Simulation summary

| Crystal | Space group | Method | Volume per atom [A^3/atom] | measured |
|---|---|---|---|---|
| NO3I | No. 2 | r²SCAN+rVV10 | 17.8 | - |
| NbAlLi2O5 | No. 129 | r²SCAN+D4 | 10.8 | - |
| ZnBaOTe | No. 63 | HSEsol | 22.7 | - |
| Al2PtEu | No. 63 | r²SCAN | 21.1 | - |
| IrBr2F4 | No. 12 | r²SCAN | 17.9 | - |
| orthorhombic perovskite lanthanum titanium oxynitride | No. 74 | HSE | 12.1 | - |
| AgK2BSe4 | No. 2 | r²SCAN+rVV10 | 28.6 | - |
| baddeleyite-type tantalum oxynitride | - | GGA-PBE | 10.9 | volume 10.76 Å³/atom (diffraction) |
| CrBaO2F | No. 63 | r²SCAN+rVV10 | 13.7 | - |
| VNaP2S6 | No. 13 | r²SCAN | 24.1 | - |
| Rb3CoO3I | P63/m | r²SCAN+U+rVV10 | 25.1 | - |
| GaLiB2O5 | No. 2 | r²SCAN | 9.1 | - |